DFT results

When the (100) face of HfSnO4 (Cmmm) (13.6 Å thick film) is calculated with LDA, the electron affinity χ is 6.43 eV.
We ran PBEsol on the (110) surface of MgZn4O5 (I4/mmm) (6.4 Å film) and found that its electron affinity χ is 3.90 eV. In the lab, Zn0.8Mg0.2O (P63mc) shows an electron affinity of 3.7 eV (film, UPS and UV-vis Tauc gap).
When a two-dimensional structure of ZrSn2S6 is calculated with SCAN, the electron affinity χ is 5.68 eV.
We ran r2SCAN+SOC on the (010) face of In2Te2S (Cm) (4.3 Å thick film) and found that its electron affinity χ is 3.68 eV.
When the (110) face of zinc-blende GaSb (4.4 Å thick film) is calculated with HSE06, the electron affinity χ is 3.65 eV. Experimentally, the (110) surface of GaSb (F-43m) has an electron affinity of 4.06 eV (single crystal, (110) face, photoelectric threshold minus gap).
We ran r2SCAN on the (10-10) surface of CsCdBr3 (P63/mmc) (6.6 Å film) and found that its electron affinity χ is 2.16 eV.
When the (11-20) face of HgZnSeTe (R3m) (8.5 Å thick film) is calculated with PBE, the electron affinity χ is 3.61 eV.
When the (11-20) face of GaAlN2 (R3m) (6.3 Å thick film) is calculated with LDA, the electron affinity χ is 3.96 eV.
When the (111) face of Cs2TeI6 (Fm-3m) (6.7 Å thick film) is calculated with SCAN, the electron affinity χ is 4.11 eV.
When the (001) face of orthorhombic Ag2SO4 (Fddd) (12.3 Å thick film) is calculated with PBE, the electron affinity χ is 4.87 eV.
When the (11-20) face of CuPt-ordered InGaP2 (R3m) (10.0 Å thick film) is calculated with LDA, the electron affinity χ is 4.45 eV.
When a neutral missing tellurium atom (v(Te)) (next to 1 Bi and 2 Sb) in a sheet of BiSbTe3 (simulation box of 20 atoms) is calculated with HSE06 (remark: doubtful), the electron affinity χ is 4.43 eV.
When a two-dimensional structure of brucite H2MgO2 (4-layer) is calculated with LDA, the electron affinity χ is 0.64 eV.
When the (11-20) face of Zn2STe (R3m) (4.0 Å thick film) is calculated with LDA, the electron affinity χ is 2.96 eV.
When the (110) face of LiGaSe2 (I-42d) (10.4 Å thick film) is calculated with LDA, the electron affinity χ is 3.96 eV.
We ran RPBE on the (11-20) face of wurtzite AlSb (13.1 Å thick film) and found that its electron affinity χ is 3.72 eV. In the lab, AlSb (zincblende, F-43m) shows an electron affinity of 3.65 eV.
We ran PBE+D3(BJ) on a two-dimensional structure of alpha-V2O5 (1-layer-thick film) and found that its electron affinity χ is 6.76 eV. When V2O5 (Pmmn) is measured, the electron affinity is 6.46 eV.
When the (10-10) face of In3Al3SbP2As3 (P31m) (18.6 Å thick film) is calculated with HSE06@PBE, the electron affinity χ is 3.62 eV.
When a sheet of monoclinic InSe (C2/m) (4 layers) is calculated with r2SCAN+D3(BJ), the electron affinity χ is 3.99 eV. Measurements on InSe (layered, R3m) find an electron affinity of 4.45 eV (few layers).
When the (100) surface of SnSi3 (P2/m) (11.4 Å film, hydrogen-capped) is calculated with SCAN, the electron affinity χ is 3.86 eV.
We ran r2SCAN on the (010) face of ScAlN2 (Pmmn) (8.7 Å thick film) and found that its electron affinity χ is 2.56 eV.
We ran r2SCAN+D3(BJ) on a two-dimensional structure of InSbSeTe2 (R3m) (2-layer) (remark: doubtful) and found that its electron affinity χ is 5.36 eV.
When the (100) surface of stishovite (SiO2) (P42/mnm) (8.4 Å film) is calculated with WC, the electron affinity χ is 3.89 eV. As measured, SiO2 (phase not stated) has an electron affinity of 0.9 eV.
When the (11-20) face of SnGe (P3m1) (8.6 Å thick hydrogen-passivated film) is calculated with PBEsol, the electron affinity χ is 3.88 eV.